DFT results

Crystal	Symmetry	Case	Theory	Result	measured
Mg2SnGeO6	Pm	2 + 2 superlattice	DFT (PBEsol)	density 4.918 g/cm³; mean distance to the nearest neighbour 1.911 Å; lattice constant a 5.912 Å; lattice constant b 3.081 Å; lattice constant c 12.62 Å; β of the conventional cell 99.29 °	-
ordered SnTe0.25Se0.25S1.5	#5	periodic 2/2 multilayer	r2SCAN meta-GGA	density 3.895 g/cm³; mean distance to the nearest neighbour 2.453 Å; lattice constant a 11.60 Å; lattice constant b 5.967 Å; lattice constant c 21.53 Å; β of the conventional cell 91.24 °	-
NiSn	#194	-	r2SCAN meta-GGA	density 8.663 g/cm³; mean distance to the nearest neighbour 2.563 Å; lattice constant a 3.946 Å; lattice constant c 5.043 Å; mean distance from Sn to its 6 nearest neighbours 2.604 Å	a = 4.048, c = 5.123 Å (diffraction)
CuAgGa2O4	#156	periodic 1/1 multilayer	DFT-LDA	density 6.434 g/cm³; mean distance to the nearest neighbour 1.898 Å; lattice constant a 3.119 Å; lattice constant c 11.48 Å; mean distance from Ag to its 4 nearest neighbours 2.273 Å; mean distance from Cu to its 4 nearest neighbours 1.993 Å	-
ZrSnSe4	#12	-	r²SCAN+D3(BJ)	density 5.569 g/cm³; mean distance to the nearest neighbour 2.691 Å; lattice constant a 13.91 Å; lattice constant b 3.795 Å; lattice constant c 6.683 Å; β of the conventional cell 117.3 °	-
cubic antiperovskite Sr3GeO	Pm-3m	-	DFT (PBEsol)	density 4.674 g/cm³; mean distance to the nearest neighbour 2.706 Å; lattice constant a 4.998 Å; mean distance from Ge to its 12 nearest neighbours 3.534 Å	-
ordered Hf0.5Zr0.5Se0.5Te1.5	#156	periodic 1/1 multilayer	PBE+D3(BJ)	density 7.386 g/cm³; mean distance to the nearest neighbour 2.811 Å; lattice constant a 3.827 Å; lattice constant c 12.96 Å; mean distance from Zr to its 6 nearest neighbours 2.883 Å; mean distance from Hf to its 6 nearest neighbours 2.775 Å	-
NbWCN	#25	-	r2SCAN meta-GGA	density 11.78 g/cm³; mean distance to the nearest neighbour 2.209 Å; lattice constant a 2.855 Å; lattice constant b 2.937 Å; lattice constant c 10.18 Å; mean distance from Nb to its 6 nearest neighbours 2.227 Å	-
SnPbS2	#11	periodic 4/4 multilayer	rev-vdW-DF2	density 6.330 g/cm³; mean distance to the nearest neighbour 2.721 Å; lattice constant a 4.262 Å; lattice constant b 4.125 Å; lattice constant c 23.32 Å; β of the conventional cell 93.54 °	SnPbS2 (teallite, Pnma): density = 6.36 g/cm³ (measured on mineral)
NbMoSe4	#187	-	PBE+D3(BJ)	density 6.871 g/cm³; mean distance to the nearest neighbour 2.558 Å; lattice constant a 3.347 Å; lattice constant c 12.58 Å; mean distance from Se to its 3 nearest neighbours 2.558 Å	-
half-Heusler TiNiGe	#216	-	DFT (PBEsol)	density 6.807 g/cm³; mean distance to the nearest neighbour 2.421 Å; lattice constant a 5.592 Å; mean distance from Ge to its 4 nearest neighbours 2.421 Å	TiNiGe (NiTiSi type, Pnma): density = 7.11 g/cm³ (293 K, X-ray density, X-ray diffraction)
Ni2MnFe	#187	periodic 2/2 multilayer	DFT (PBEsol)	density 9.050 g/cm³; mean distance to the nearest neighbour 2.440 Å; lattice constant a 2.453 Å; lattice constant c 16.07 Å; mean distance from Fe to its 12 nearest neighbours 2.466 Å; mean distance from Mn to its 12 nearest neighbours 2.445 Å	-